Computed values

* Ba2Ga6SiGe (Amm2), 1 + 1 superlattice: BEEF-vdW (remark: doubtful) average DOS within approximately ±0.4 eV of the Fermi level 0.266 states/eV per atom
* Ag2GeSiY2 (#187), 1/1 superlattice: HISS average DOS within approximately ±0.4 eV of the Fermi level 0.220 states/eV per atom
* Au2CdSc4Tl (#123), 1/1 superlattice: r²SCAN average DOS within approximately ±0.4 eV of the Fermi level 0.797 states/eV per atom
* In3Ni2 (#164): BLYP average DOS within approximately ±0.4 eV of the Fermi level 0.343 states/eV per atom
* AgAl2HgO4 (#187): LDA average DOS within approximately ±0.4 eV of the Fermi level 0.315 states/eV per atom
* Mo2Se4Te4TiV (#156), 2/2 superlattice: r2SCAN+rVV10 average DOS within approximately ±0.4 eV of the Fermi level 0.338 states/eV per atom, spin polarization near the Fermi level 12.68 %, maximum local spin moment 1.309 Bohr magnetons
* AuBiCa (#186): OFR2 average DOS within approximately ±0.4 eV of the Fermi level 0.230 states/eV per atom
* In2N (P63mc): WC average DOS within approximately ±0.4 eV of the Fermi level 0.258 states/eV per atom
* L12 MnNi3: HSE06 average DOS within approximately ±0.4 eV of the Fermi level 0.299 states/eV per atom, spin polarization near the Fermi level -29.39 %, maximum local spin moment 3.840 Bohr magnetons [experimental value: ordered moment = 3.5 μB (for Mn, neutron diffraction)]
* AgAu8InLa2 (#115), 1/1 superlattice: r²SCAN average DOS within approximately ±0.4 eV of the Fermi level 0.427 states/eV per atom
* AlB2-type TiB2 (P6/mmm): AM05 average DOS within approximately ±0.4 eV of the Fermi level 0.137 states/eV per atom
* CrCu3 (#221): PBEsol (remark: not the ground state; doubtful) average DOS within approximately ±0.4 eV of the Fermi level 2.181 states/eV per atom, spin polarization near the Fermi level 5.05 %
* AlGaNiPt2Ti (#25), 1/1 superlattice: HSE12 average DOS within approximately ±0.4 eV of the Fermi level 0.440 states/eV per atom
* Co5W (#65): PBEsol average DOS within approximately ±0.4 eV of the Fermi level 1.268 states/eV per atom, spin polarization near the Fermi level -21.55 %
* Ag2FeHfZn2 (#115), 2/2 superlattice: r²SCAN average DOS within approximately ±0.4 eV of the Fermi level 0.455 states/eV per atom, spin polarization near the Fermi level -48.65 %, GH 50.79 GPa, Hill-averaged Young's modulus 132.6 GPa, maximum local spin moment 2.973 Bohr magnetons, Poisson's ratio from the Hill-averaged bulk and shear moduli 0.305
* RuTa4W (#123): WC average DOS within approximately ±0.4 eV of the Fermi level 0.564 states/eV per atom
* AlScZr (#156), 4/4 superlattice: revTPSS average DOS within approximately ±0.4 eV of the Fermi level 1.061 states/eV per atom
* Hf4N2TiZr (#65), 2/2 superlattice: r2SCAN+SOC average DOS within approximately ±0.4 eV of the Fermi level 0.556 states/eV per atom
* tungsten diboride (#166): LDA average DOS within approximately ±0.4 eV of the Fermi level 0.279 states/eV per atom
* Hf2Zr2C (P4/mmm), 1 + 1 superlattice: HSE06 average DOS within approximately ±0.4 eV of the Fermi level 0.857 states/eV per atom
* AlNiPd (#125), 2/2 superlattice: PBEsol average DOS within approximately ±0.4 eV of the Fermi level 0.571 states/eV per atom
* CaP2Pd4Si2Y (#99), 1/1 superlattice: HSE06 average DOS within approximately ±0.4 eV of the Fermi level 0.303 states/eV per atom
* CoIr2Mo (#123): r²SCAN average DOS within approximately ±0.4 eV of the Fermi level 0.928 states/eV per atom
* Hf2ZrTaW4Si4 (Aem2), 2 + 2 superlattice: PBEsol average DOS within approximately ±0.4 eV of the Fermi level 0.657 states/eV per atom
* CoNiSi2V2 (#187), 1/1 superlattice: r²SCAN average DOS within approximately ±0.4 eV of the Fermi level 0.913 states/eV per atom
* CdY2Zn (#51): PBEsol average DOS within approximately ±0.4 eV of the Fermi level 0.917 states/eV per atom
* Pd6SSe (#38), 1/1 superlattice: HSE06 average DOS within approximately ±0.4 eV of the Fermi level 0.293 states/eV per atom
* Co4PdPtNi6 (P3m1), 1 + 1 superlattice: PBEsol average DOS within approximately ±0.4 eV of the Fermi level 1.282 states/eV per atom, spin polarization near the Fermi level -66.80 %, maximum local spin moment 1.778 Bohr magnetons
* inverse perovskite InNSc3: vdW-DF-cx average DOS within approximately ±0.4 eV of the Fermi level 0.465 states/eV per atom
* F2OTa (#123): PBEsol average DOS within approximately ±0.4 eV of the Fermi level 0.433 states/eV per atom
* Au8CuAgIn2 (Pmmm), 1 + 1 superlattice: WC average DOS within approximately ±0.4 eV of the Fermi level 0.306 states/eV per atom
* Al2Co3Ga2Mn (#99), 2/2 superlattice: LDA average DOS within approximately ±0.4 eV of the Fermi level 0.589 states/eV per atom, spin polarization near the Fermi level -19.71 %, maximum local spin moment 1.758 Bohr magnetons, MAE per atom (> 0 for easy axis) 0.046 meV atom⁻¹, uniaxial magnetocrystalline anisotropy constant Ku (positive for easy axis) 0.649 MJ/m³, mL (most magnetic element) 0.050 Bohr magnetons